formula & symmetry & case & theory & remark & result & observed \\
\hline
NbNiAl2 & I-4m2 & (100) surface, 5.7 Å film & DFT-PBE & - & average DOS within approximately ±0.2 eV of the Fermi level 0.756 states/eV per atom & - \\
CuGa$_{2}$ & - & slab model of the (110) surface, ≈10 Å thick, Ga → In substitution at the outermost Ga sites & DFT-PBEsol & - & workfunction 4.24 eV & - \\
NiAgCu2 & I-4m2 & - & EAM (force field) & - & shear modulus (VRH average) 20.10 GPa; Hill-averaged Young's modulus 56.89 GPa; single-crystal elastic constant C11 119.8 GPa; single-crystal elastic constant C12 110.1 GPa; single-crystal elastic constant C13 105.7 GPa; single-crystal elastic constant C33 123.2 GPa & - \\
TiMoRh3Co3 & P4mm & - & DFT-PBEsol & - & cell length a 3.686 Å; lattice constant c 7.330 Å & - \\
In2AlP2As & P3m1 & neutral Al-on-P antisite (next to 1 Al and 3 In), 24-atom cell & DFT-PBE & - & mean outward relaxation of the nearest neighbours around the defect 0.104 Å; maximum change in position of a host atom 0.205 Å & - \\
Ir$_{4}$SiGe$_{3}$ & R3 & neutral antisite silicon on the germanium sublattice, 32 atoms per supercell, pure elements as reference & PET-MAD-S 1.6 (machine-learned potential) & - & E$_{f}$ -0.91 eV & - \\
Nb$_{2}$N$_{3}$ & P$\bar{3}$m1 & - & DFT (LDA) & - & calculated VBM–CBM gap 0.00 eV & - \\
A-Gd$_{2}$O$_{3}$ & - & (0001) slab, slab thickness = 5.8 Å & DFT-PBE & doubtful: it includes the strain energy of another functional's geometry & surface energy σ 0.64 J/m^2 & - \\
Al$_{3}$NiPd & P3m1 & - & PET-OMat-S (machine-learned potential) & - & lowest zone-center optical phonon frequency (negative if imaginary) 158.9 cm^-1 & - \\
BP & P$\bar{6}$m2 & two-dimensional (2D) nanosheet, layer count 2 & LAK & doubtful & ionisation energy 5.43 eV & - \\
scrutinyite (PbO$_{2}$) & - & neutral oxygen interstitial, 24-atom host supercell & PBE0 & - & calculated maximum gap around the Fermi energy 0.761 eV; calculated energy gap between occupied and unoccupied states 0.761 eV & undoped PbO2 (β, P42/mnm): optical gap = 1.7 eV \\
1T-TiSe2 & P-3m1 & sheet, 3 layers & DFT (LDA) & - & energy of cleavage 0.32 J/m^2 & - \\
α-SrSi$_{2}$ & - & - & DFT-PBE & - & calculated VBM–CBM gap 0.00 eV & band gap = 0.04 eV (infrared optical conductivity) \\
CoCuSn2 & P-3m1 & - & PET-OMat-S (machine-learned potential) & without LO-TO splitting & highest Γ-point phonon frequency 229 cm^-1 & - \\
Pb4Zn2SeTe5 & Pm & - & DFT-PBE & - & cell length a 7.768 Å; b 4.457 Å; lattice constant c 12.30 Å; lattice angle β of the conventional cell 104.1 ° & - \\
SiO$_{2}$ & - & slab model of the (0001) surface, ≈7 Å thick, O → Se substitution at the outermost O sites & DFT-r2SCAN & - & ionisation energy 6.75 eV & - \\